1. TaPt3 in P21/m: HSE06 unit-cell parameter a 4.886 angstrom, unit-cell parameter b 5.547 angstrom, c 9.298 angstrom, β 100.71 °
2. Pr$_3$Ga$_3$Ge$_2$O$_{10}$S$_3$ in P$\bar{6}$2c, #190: r2SCAN0 unit-cell parameter a 10.050 angstrom, c 7.393 angstrom
3. szomolnokite (FeSO$_4$·H$_2$O): r2SCANh unit-cell parameter a 6.978 angstrom, unit-cell parameter b 7.633 angstrom, c 7.595 angstrom, β 115.94 °; vs measured: a = 7.086, b = 7.554, c = 7.78 Å (monoclinic kieserite type (alpha), single crystal, 293 K, C2/c setting, single-crystal XRD, on the paper's own axes)
4. hexagonal graphite (carbon): r2SCANh unit-cell parameter a 2.451 angstrom, c 7.090 angstrom; vs measured: a = 2.462, c = 6.707 Å (hexagonal graphite, 300 K, quoted earlier experiment)
5. AlV4S8 in F-43m: revPBE+D3 unit-cell parameter a 9.447 angstrom; vs measured: a = 9.656 Å (X-ray powder diffraction)
6. yellow-phase CsSnI3 in Pnma: PBEsol unit-cell parameter a 10.375 angstrom, unit-cell parameter b 4.685 angstrom, c 17.557 angstrom; vs measured: a = 10.35, b = 4.763, c = 17.684 Å (300 K, diffraction, on the paper's own axes)
7. xenotime thulium(III) phosphate: optB86b-vdW unit-cell parameter a 6.821 angstrom, c 5.978 angstrom; vs measured: a = 6.848, c = 5.994 Å (zircon)
8. caesium antimony iodide in P$\bar{3}$m1, #164: PBEsol unit-cell parameter a 8.343 angstrom, c 10.307 angstrom; vs measured: a = 8.46, c = 10.398 Å (diffraction)
9. L12 ThRh$_3$: PBE unit-cell parameter a 4.129 angstrom; vs measured: a = 4.173 Å (diffraction)
10. CaAlSiN3 in Cc: PBEsol unit-cell parameter a 9.861 angstrom, unit-cell parameter b 5.651 angstrom, c 5.032 angstrom, β 90.13 °
11. orthorhombic palladium disulfide: AM05 unit-cell parameter a 5.425 angstrom, unit-cell parameter b 5.517 angstrom, c 8.325 angstrom; vs measured: a = 5.46, b = 5.541, c = 7.531 Å (powder, on the paper's own axes)
12. selenious anhydride in P4$_2$/mbc, #135: revPBE+D3 unit-cell parameter a 8.395 angstrom, c 5.151 angstrom; vs measured: a = 8.364, c = 5.064 Å (tetragonal)
13. olivine lithium iron(II) phosphate: r2SCAN+D4 unit-cell parameter a 10.244 angstrom, unit-cell parameter b 5.973 angstrom, c 4.656 angstrom; vs measured: a = 10.336, b = 6.006, c = 4.693 Å (293 K, diffraction, on the paper's own axes)
14. zinc-blende mercury(II) selenide in F$\bar{4}$3m, #216: revTPSS unit-cell parameter a 6.196 angstrom; vs measured: a = 6.074 Å (zinc blende)
15. cubic Laves phase LuAl$_2$ in Fd$\bar{3}$m, #227: r2SCAN unit-cell parameter a 7.708 angstrom; vs measured: a = 7.742 Å (powder XRD)
16. Cs$_2$Ag$_2$TiS$_4$ in P4$_2$/mcm, #132: PBEsol unit-cell parameter a 5.934 angstrom, c 13.600 angstrom; vs measured: a = 6.024, c = 13.566 Å (153 K, X-ray diffraction)
17. Ag$_8$SiS$_6$ in Pna2$_1$, #33: revTPSS (remark: it relaxed far from the starting structure) unit-cell parameter a 15.016 angstrom, unit-cell parameter b 7.333 angstrom, c 10.369 angstrom; vs measured: a = 15.058, b = 7.436, c = 10.541 Å (298 K, powder XRD, on the paper's own axes)
18. Ba$_2$GdInTe$_5$ in Cmc2$_1$, #36: BEEF-vdW unit-cell parameter a 4.634 angstrom, unit-cell parameter b 20.729 angstrom, c 14.448 angstrom; vs measured: a = 4.501 Å (153 K, X-ray diffraction, on the paper's own axes)
19. Na$_2$In$_2$GeSe$_6$ in Cc, #9: B3LYP unit-cell parameter a 13.018 angstrom, unit-cell parameter b 8.445 angstrom, c 13.262 angstrom, β 108.52 °
20. LiMgVO4 in Cmcm: r2SCAN+rVV10 unit-cell parameter a 5.604 angstrom, unit-cell parameter b 8.544 angstrom, c 6.194 angstrom; vs measured: a = 5.628, b = 8.612, c = 6.238 Å (293 K, diffraction, on the paper's own axes)
21. CsCl-type NiGa: r2SCAN+D4 unit-cell parameter a 2.867 angstrom; vs measured: a = 2.892 Å (diffraction)
22. silicon(IV) iodide in Pa$\bar{3}$, #205: BLYP (remark: it relaxed far from the starting structure) unit-cell parameter a 22.099 angstrom; vs measured: a = 12.01 Å (cubic)
23. Sc2Al in P63/mmc: LAK unit-cell parameter a 4.914 angstrom, c 6.203 angstrom; vs measured: a = 4.888, c = 6.166 Å (Ni2In type, powder, X-ray diffraction)
24. C15 GdRh$_2$: HSEsol unit-cell parameter a 7.438 angstrom; vs measured: a = 7.514 Å (C15 Cu2Mg type)
25. Td-tungsten(IV) telluride: RPBE (remark: it relaxed far from the starting structure) unit-cell parameter a 3.537 angstrom, unit-cell parameter b 6.363 angstrom, c 19.254 angstrom; vs measured: a = 6.282, b = 3.496 Å (orthorhombic Td, (literature setting, quoted experimental lattice constant, on the paper's own axes)
26. CaIrO3 in Cmcm: r2SCAN+rVV10 unit-cell parameter a 3.163 angstrom, unit-cell parameter b 9.725 angstrom, c 7.270 angstrom; vs measured: a = 3.135, b = 9.877, c = 7.296 Å (100 K, diffraction, on the paper's own axes)
27. BaY2ZnO5 in Pnma: r2SCAN+D3 unit-cell parameter a 12.288 angstrom, unit-cell parameter b 5.692 angstrom, c 7.043 angstrom; vs measured: a = 7.07, b = 12.337, c = 5.709 Å (orthorhombic green phase (BaY2CuO5 type), (Pbnm setting, x-ray powder Rietveld refinement, on the paper's own axes)
28. wurtzite cadmium(II) selenide: BEEF-vdW unit-cell parameter a 4.418 angstrom, c 7.222 angstrom; vs measured: a = 4.309 Å (wurtzite, table headed low temperature)
29. barium zinc oxysulfide in Cmcm, #63: rev-vdW-DF2 unit-cell parameter a 3.940 angstrom, unit-cell parameter b 12.891 angstrom, c 6.097 angstrom; vs measured: a = 3.962, b = 12.854, c = 6.117 Å (240 K, diffraction, on the paper's own axes)
30. Sr$_3$Cr$_2$O$_8$ in R$\bar{3}$m, #166: RPBE unit-cell parameter a 5.734 angstrom, c 20.464 angstrom; vs measured: a = 5.562, c = 20.221 Å (diffraction)
31. Cd2SnO4 in Pbam: rev-vdW-DF2 unit-cell parameter a 5.613 angstrom, unit-cell parameter b 9.990 angstrom, c 3.219 angstrom; vs measured: a = 5.546, b = 9.888, c = 3.193 Å (diffraction, on the paper's own axes)
32. RbSc(SeO$_3$)$_2$ in P6$_3$mc, #186: optB86b-vdW unit-cell parameter a 5.659 angstrom, c 11.824 angstrom; vs measured: a = 5.593, c = 12.233 Å (298 K, diffraction)